DFT (PBEsol) gives CoNi4Cu3 (#10) (+1% equibiaxial strain in (001)) a longest center-to-vertex distance in the Co coordination polyhedron of 2.501 angstrom and an out-of-plane strain normal to (001) of -0.662 %. DFT (PBEsol) predicts that trigonal BaSi2 (#164) (-1.6% strain applied along the [11-20] axis) has a mean atomic volume of 24.5 Å3/atom. Measurements on unstrained BaSi2 (P-3m1) find a volume of 25.20 Å³/atom (diffraction).